DFT results

Li4Ni3AlO8 (R-3m, no. 166)
functional: PBE+U
lattice constant a: 2.875 Å
lattice constant c: 57.63 Å

fcc Rh
functional: r²SCAN
bulk modulus: 281 GPa
experiment: bulk modulus 270 GPa

Pt4S3Se5 (P3m1, no. 156), -1.2% (0001) biaxial strain
functional: rev-vdW-DF2
density of states within about 0.4 eV of the Fermi level: 0.235 states/eV per atom
energy relative to the unstrained cell: 2.868 meV/atom
mean in-plane stress, positive in tension: -2.001 GPa

WMoSe2Te2 (Imm2, no. 44)
functional: PET-OMat-S+D3(BJ) (machine-learned potential)
volume: 22.3 Å³/atom